{"compound": "tin vanadium oxide (Sn3VO5)", "space_group": "Pmmn, no. 59", "method": "r²SCAN+U+rVV10", "atomic volume [Å3/atom]": 14.7}
{"compound": "yttrium molybdenum oxide (Y2MoO5)", "space_group": "Pnma, no. 62", "method": "r2SCAN meta-GGA", "atomic volume [Å3/atom]": 13.9}
{"compound": "aluminum fluoride (AlF3)", "space_group": "I4_132, no. 214", "method": "r2SCAN meta-GGA", "atomic volume [Å3/atom]": 15.5, "measured": "AlF3 (R-3c): volume = 10.90 Å³/atom (diffraction)"}
{"compound": "lanthanum scandium germanide (La3ScGe3)", "space_group": "Pnma, no. 62", "method": "r2SCAN meta-GGA", "atomic volume [Å3/atom]": 29.4}
{"compound": "lutetium zinc oxide (Lu2ZnO4)", "space_group": "P-3m1, no. 164", "method": "r2SCAN meta-GGA", "atomic volume [Å3/atom]": 13.5}
{"compound": "tantalum boride (Ta4B3)", "space_group": "I4_1/amd, no. 141", "method": "r2SCAN meta-GGA", "atomic volume [Å3/atom]": 12.2}
{"compound": "intermetallic Cu2NiIn", "space_group": "Cmcm, no. 63", "method": "r2SCAN meta-GGA", "atomic volume [Å3/atom]": 13.3}
{"compound": "Ge2SiP4", "space_group": "Pnnm, no. 58", "method": "r²SCAN+rVV10", "atomic volume [Å3/atom]": 22.1}
{"compound": "Bi6Sb4Se15", "space_group": "P-3, no. 147", "system": "without spin polarization", "method": "r²SCAN+rVV10", "atomic volume [Å3/atom]": 31.4}
{"compound": "RbTlI2Br2", "space_group": "Pnma, no. 62", "method": "HSE06 hybrid DFT", "atomic volume [Å3/atom]": 50.0}
{"compound": "barium silver selenide (BaAg2Se2)", "space_group": "I4_1/amd, no. 141", "method": "r2SCAN meta-GGA", "atomic volume [Å3/atom]": 29.7}
{"compound": "Ba2FeCo3As4", "space_group": "Cm", "method": "r2SCAN meta-GGA", "atomic volume [Å3/atom]": 20.5}